Simulation summary

With r2SCAN + SOC, we obtain for CB electrons in Mg3TeSe2 (No. 9) a peak thermoelectric power factor per relaxation time at 300 K for a thermopower magnitude of 100 μV/K or more of 1.9 ×10¹⁰ W/(m K² s) and a peak thermoelectric power factor per relaxation time at 600 K for a thermopower magnitude of 100 μV/K or more of 15 ×10¹⁰ W/(m K² s). Calculations on the Si 2p3/2 core level of G-La2Si2O7 (P21/c) with HSE06 yield a core-electron binding energy (CEBE) measured from the VB top of 97.97 eV. Calculations on RbY(SeO3)2 (No. 62) with r2SCAN yield an RMS atomic displacement (Se, a axis, 298 K) of 0.111 Å, a b-axis RMS displacement of Se at 298 K of 0.099 Å, an rms displacement of Se along c at 298 K of 0.136 Å, an RMS atomic displacement (O, a axis, 298 K) of 0.151 Å, a b-axis RMS displacement of O at 298 K of 0.117 Å and an rms displacement of O along c at 298 K of 0.153 Å. Calculations on Na10Be4Si4O17 (No. 215) with r2SCAN yield a static dielectric constant κ of 7.6. Calculations on AlTaO4 (P21/c) (at 300 K) with r2SCAN yield a third-order anharmonic force in classically sampled thermal configurations as a percent of the harmonic force of 13, a percentage of the inverse lifetime of heat-carrying phonons due to four-phonon collisions of 6 and a tunnelling contribution as a percentage of thermal conductivity of 5. With HSE06, we obtain for Na5Hf2F13 (No. 12) an electronic contribution to the dielectric constant of 1.96, an index of refraction of 1.40, a n_max − n_min of 0.008, a sub-gap reflectivity R of 0.028 and an electronic polarizability of 15.2 Å³ per formula unit. With HSE06, we obtain for the cadmium 3d5/2 core state in Mg2CdSe3 (No. 9) a core-electron binding energy (CEBE) measured from the VB top of 401.39 eV. Calculations on Nb3Al3C (No. 227) with r2SCAN yield a TCR at 300 K of 0.39 % per K, a ρ(77 K) of 9.4 μΩ-cm, a lowest 8 nm nanowire resistivity among the three axes at 300 K of 98 μΩ-cm, an electronic mean free path λ at T = 300 K weighted by contribution to the current of 3.5 nm, a Drude relaxation time at 300 K of 8.9 fs and an electronic thermal conductivity from the Wiedemann–Franz law at 300 K of 9.6 W/m-K. Calculations on Mg(HSeO3)2·4H2O (No. 15) with r2SCAN+rVV10 and r2SCAN yield a ν of the strongest IR band of 2894 cm⁻¹, a band strength A of the most intense IR absorption of 5478 km/mol, an IR intensity summed over all modes of 26370 km/mol and a maximum polar-mode LO frequency ω_LO of 3509 cm⁻¹. With r2SCAN, we obtain for LaOS (No. 64) (at T = 300 K) a heat-carrier mean free path (median) of 31 nm, a median v_g of heat-carrying phonons of 2.8 km s⁻¹ and a median lifetime of heat-carrying phonons of 11 ps. With HSE06 + SOC, we obtain for Al5Sb3Te3 (No. 25) a σ/τ (undoped, 900 K) of 0.0012 ×10¹⁸ per Ω m s. Calculations on holes in HgCd2SeS2 (Cmc21) with r2SCAN + SOC (remark: The undoped crystal's own electrons and holes change the coefficient by 10 μV/K or more up to 10¹⁸ per cm³ at 900 K, and the second set's often at heavier doping and lower temperature too. Those values hang on the gap, and on giving electrons and holes the same relaxation time. r2SCAN usually makes a gap too narrow. HSE06 gives these bands a gap of 1.34 eV) yield a S at carrier concentration 1e+18 cm⁻³ and T = 600 K of 648 uV/K, a S at carrier concentration 1e+19 cm⁻³ and T = 600 K of 452 uV/K, a S at carrier concentration 1e+20 cm⁻³ and T = 600 K of 262 uV/K and a S at carrier concentration 1e+21 cm⁻³ and T = 600 K of 110 uV/K. With r2SCAN + SOC, we obtain for p-type transport in Ca4O3F2 (No. 12) a S at carrier concentration 1e+18 cm⁻³ and T = 900 K of 813 uV/K, a S at carrier concentration 1e+19 cm⁻³ and T = 900 K of 614 uV/K, a S at carrier concentration 1e+20 cm⁻³ and T = 900 K of 417 uV/K and a S at carrier concentration 1e+21 cm⁻³ and T = 900 K of 223 uV/K. With r2SCAN, we obtain for Cs2SnF6 (No. 164) a square root of the per-axis mean-square displacement (MSD) of Cs at 298 K of 0.142 Å, a square root of the per-axis mean-square displacement (MSD) of Sn at 298 K of 0.117 Å and a square root of the per-axis mean-square displacement (MSD) of F at 298 K of 0.163 Å. With HSE06 + SOC, we obtain for electrons in Bi3InTa4O16 (P1) a (PF/τ)_max (300 K) of 7.2 ×10¹⁰ W/(m K² s), a (PF/τ)_max (600 K) of 10 ×10¹⁰ W/(m K² s) and a (PF/τ)_max (900 K) of 11 ×10¹⁰ W/(m K² s). Calculations on LaPO4 (P6222) with r2SCAN (remark: signs depend on the cell's orientation) yield an electronic term of the EO tensor element r41 of 0.00 pm/V. Calculations on Hf3GeO8 (No. 215) (at T = 600 K) with r2SCAN yield a heat-carrier mean free path (median) of 14 nm, a median v_g of heat-carrying phonons of 3.1 km s⁻¹ and a median lifetime of heat-carrying phonons of 4.3 ps. Calculations on SrCaZnSbP (Cmc21) with r2SCAN+rVV10 yield an isochoric specific heat capacity (298 K) of 0.343 J/g·K. Calculations on p-type transport in InRhO3 (No. 62) with HSE06 + SOC yield a S at carrier concentration 1e+18 cm⁻³ and T = 600 K of 800 uV/K, a S at carrier concentration 1e+19 cm⁻³ and T = 600 K of 602 uV/K, a S at carrier concentration 1e+20 cm⁻³ and T = 600 K of 403 uV/K and a S at carrier concentration 1e+21 cm⁻³ and T = 600 K of 206 uV/K. Experiment gives YRh4B4 (P42/nmc) a Debye temperature of 505 K (calorimetric, low-temperature specific heat). Calculations on YRh4B4 (No. 137) with r2SCAN yield a phonon cutoff frequency of 752 cm⁻¹, a mean vibrational frequency of 292 cm⁻¹, a Debye characteristic temperature from the first moment of the phonon spectrum of 561 K, a largest phonon band gap of 144 cm⁻¹, a ZPE of 54.4 meV/atom and an isochoric specific heat capacity (298 K) of 0.340 J/g·K. With r2SCAN, we obtain for Gd3AlVS7 (No. 173) a square root of the per-axis mean-square displacement (MSD) of Gd at 298 K of 0.089 Å, a square root of the per-axis mean-square displacement (MSD) of Al at 298 K of 0.087 Å, a square root of the per-axis mean-square displacement (MSD) of V at 298 K of 0.079 Å and a square root of the per-axis mean-square displacement (MSD) of S at 298 K of 0.087 Å. With r2SCAN + SOC, we obtain for CB electrons in Li2BaMg(PO4)2 (No. 147) a peak thermoelectric power factor per relaxation time at 300 K for a thermopower magnitude of 100 μV/K or more of 3.5 ×10¹⁰ W/(m K² s). In experiments on NbSe2 (P63/mmc), the bulk modulus is 41 GPa. Calculations on 1T-NbSe2 with r2SCAN+rVV10 yield a pressure coefficient of the highest-frequency mode of 3.0 cm-1/GPa, a mode Grüneisen parameter γ of the highest optical phonon of 0.36, a minimum of −∂ln ω_i/∂ln V over modes with ω_i ≥ 50 cm-1 of 0.36 and a K of 37 GPa. With r2SCAN, we obtain for Rb2HgO2 (No. 139) (remark: without LO-TO splitting) a highest optical phonon frequency at Γ of 616 cm⁻¹.